DFT results

WMo2 (Fmmm), on the lattice of NbMo2; PBEsol (remark: without LO-TO splitting); highest zone-center phonon: 227 cm⁻¹
Al<sub>4</sub>P<sub>2</sub>AsSb (P3m1, no. 156); PBEsol (remark: without LO-TO splitting); highest zone-center phonon: 441 cm⁻¹
Ti<sub>4</sub>LiAg (P4/mmm, no. 123); MACE-MPA-0 (machine-learned potential) (remark: without LO-TO splitting); highest zone-center phonon: 311 cm⁻¹
3R-MoS<sub>2</sub> (R3m, no. 160); HSE06+D3 (remark: without LO-TO splitting); highest zone-center phonon: 495 cm⁻¹; vs measured: MoS2 (P63/mmc): highest zone-centre phonon 470 cm⁻¹ (300 K, infrared reflectivity)
InAl<sub>3</sub>PSb<sub>3</sub> (R3m, no. 160), -3% axial strain in the [11-20] direction; PET-OMAD-S+D3(BJ) (machine-learned potential) (remark: without LO-TO splitting); highest zone-center phonon: 427 cm⁻¹
BaMgAs<sub>2</sub> (P-6m2, no. 187); SevenNet-0 (machine-learned potential) (remark: without LO-TO splitting); highest zone-center phonon: 209 cm⁻¹
trigonal Se (P3<sub>1</sub>21, no. 152), (0001)-plane biaxial strain: +3%; r²SCAN+D3(BJ) (remark: without LO-TO splitting); highest zone-center phonon: 243 cm⁻¹; vs measured: unstrained Se (trigonal, P3121): highest zone-centre phonon 237 cm⁻¹ (A1 mode, Raman scattering)
ZrIr2Ga (P4/mmm); PBEsol (remark: without LO-TO splitting); highest zone-center phonon: 224 cm⁻¹
Sc<sub>2</sub>ZnAl<sub>3</sub> (R-3m, no. 166), (0001) biaxial strain, ε<sub>∥</sub> = +1.5%, ε<sub>⊥</sub> = 0; PET-OMat-S (machine-learned potential) (remark: without LO-TO splitting); highest zone-center phonon: 409 cm⁻¹
Cs<sub>2</sub>WO<sub>4</sub> (I-42m, no. 121); PBEsol (remark: without LO-TO splitting); highest zone-center phonon: 917 cm⁻¹
MgCdZn<sub>2</sub>O<sub>4</sub> (Cmmm, no. 65); PBEsol (remark: without LO-TO splitting); highest zone-center phonon: 542 cm⁻¹
In<sub>4</sub>P<sub>3</sub>Bi (P-43m, no. 215); PBEsol (remark: without LO-TO splitting); highest zone-center phonon: 288 cm⁻¹